At the DFT-PBE level, FePtB2 [Amm2] (at the lattice parameters of FeNiB2) shows a net magnetization of 0.20 μB per atom.
According to DFT (r2SCAN), CaMnSi [P4/nmm] (under uniaxial strain of -0.75% in the [001] direction) has a D(E) averaged from about 0.2 eV below to about 0.2 eV above E_F of 0.688 states/eV per atom, a spin polarisation near the Fermi level of -43.94 % and a largest atomic spin magnetic moment of 2.623 μ_B. In experiments on unstrained CaMnSi (P4/nmm), the ordered moment is 3.3 μB (for Mn, roughly, by neutron diffraction).